compound, symmetry, case, theory, remark, result, lab value
ZnGaNO, Pmc21, "(010) surface, 5.6 Å film", LAK, -, computed energy band gap 1.95 eV, -
Ca1 Ge2 Pd1 Pt1, P4/nmm, -, HSE06, -, electronic density of states near the Fermi level (within about 0.2 eV) 0.344 states/eV per atom, -
InGaO3 II, -, "Ru-on-Ga substitution, substituted fraction x = 1/6", HSE06, -, computed largest Eg near the Fermi energy 1.369 eV; computed HOMO-LUMO gap 0.755 eV; cell spin magnetic moment 3 μ_B; largest single-site spin moment (m_max) 2.362 μ_B, "undoped InGaO3 (β-Ga2O3 type, C2/m): band gap 3.3 eV (approximate)"
Ir5 Pt1, P4/mmm, -, GGA-PBEsol, without LO-TO splitting, highest Γ-point phonon frequency 197 1/cm, -
Ba1 Cu3 Ni2, Cmcm, "Pd-on-Ni substitution, substituted fraction x = 1/8", HSE06, -, electronic density of states near the Fermi level (within about 0.4 eV) 0.381 states/eV per atom, -
Co1 Cr1 Ti2, Fm-3m, "Zr-on-Ti substitution, substituted fraction x = 1/16", MACE-MPA-0 (machine-learned potential), -, energy of substitution 0.65 eV, -
Mg1 Mo1 O6 Sc2, R3, "neutral Sc interstitial, vs. pure elements, 40 atoms/cell", LDA, doubtful: it includes the strain energy of another functional's geometry, E_f -1.69 eV, -
Ag1 Al1 Co2, P-6m2, -, GGA-PBEsol, -, net magnetization 0.45 μB/atom, -
ScSb, P63/mmc, "neutral Sb vacancy (site 1 of 2), 32-atom cell, Sb-rich", PET-OMAD-S (machine-learned potential), -, E_f 3.18 eV, -
Cu1 Ni1 Ta1(11-20) slab, P-6m2, t_film = 6.2 Å, r²SCAN, -, vacuum work function 4.81 eV, -
Al1 La2 Si1, Pmc21, -, HSE06, -, electronic density of states near the Fermi level (within about 0.2 eV) 0.790 states/eV per atom, -
wurtzite boron monophosphide, -, -, GGA-PBEsol, -, volume per atom 11.5 Å^3/atom, BP (F-43m): volume 11.77 Å³/atom (diffraction)
Nb2CN, Cmc21, -, HSE12s, -, electronic density of states near the Fermi level (within about 0.2 eV) 0.431 states/eV per atom, -
Ba1 F4 H2 O2 Te1, Pmn21, "Bi-on-Te substitution, substituted fraction x = 1/4", r²SCAN, -, cell spin magnetic moment 1 μ_B; largest single-site spin moment (m_max) 0.151 μ_B, -
trilithium tantalate, P2/c, "neutral Li-site vacancy (site 4 of 6), vs. pure elements, 48 atoms/cell", GGA-PBEsol, doubtful: the cell isn't fully relaxed, E_f 4.93 eV, -
Br4 K1 O1 Os1, C2/m, "two-dimensional structure, thickness of 2 layers", rVV10, doubtful, electronic density of states near the Fermi level (within about 0.2 eV) 0.970 states/eV per atom; largest single-site spin moment (m_max) 0.000 μ_B, -
Ag1 In1 Sn2 Te4, P2/m, "neutral Ag-site vacancy, vs. pure elements, 32 atoms/cell", HSE06, doubtful: it includes the strain energy of another functional's geometry, E_f 0.35 eV, -
PtAg8, I4/mmm, -, PET-OMAD-S (machine-learned potential), -, Hill shear modulus 42.49 GPa; Hill-averaged Young's modulus 114.7 GPa; elastic stiffness constant C11 196.7 GPa; elastic stiffness constant C12 77.05 GPa; elastic stiffness constant C13 107.8 GPa; elastic stiffness constant C33 162.7 GPa, -
Cs1 Cu1 K4 O2 Se1, P4/mmm, "Zn-on-Cu substitution, substituted fraction x = 1/4", optPBE-vdW, "doubtful: the moment doesn't fit the electron count, so bands are partly filled on this k-mesh", cell spin magnetic moment 0.750 μ_B; largest single-site spin moment (m_max) 0.032 μ_B, -
Np1 Pd3, P63/mmc, -, GGA-PBEsol, -, cell length a 5.749 angstrom; c-axis length 9.446 angstrom; density ρ 13.67 g/cm³; avg. NN distance rNN 2.836 angstrom; shortest nearest-neighbor distance 2.776 angstrom, a = 5.767 Å (TiNi3 type)
Cl4 Cu3 Li1, I-42m, -, SOGGA, -, heat of formation -0.73 eV/atom, -
Ca1 Ga5 Ru2, C2/m, -, HISS, -, volume per atom 17.1 Å^3/atom, -
InN, F-43m, "Na substituting for In, 1 in 16", r²SCAN, -, energy of substitution 3.51 eV, -
Br2 Li1 Rb1(001) slab, Immm, t_film = 7.7 Å, MACE-MPA-0+D3(BJ) (machine-learned potential), -, specific surface energy 0.35 J/m^2, -